Calculated properties

In the lab, Ga4GeO8 (C2/m) shows a volume of 10.84 Å³/atom (diffraction).
Q: What does MACE-MPA-0 (machine-learned potential) give for alpha-Ga4GeO8?
A: The volume is 11.3 Å³ per atom.

Q: What does DFT (LDA) give for SiSn in R-3m?
A: The volume is 25.6 Å³ per atom.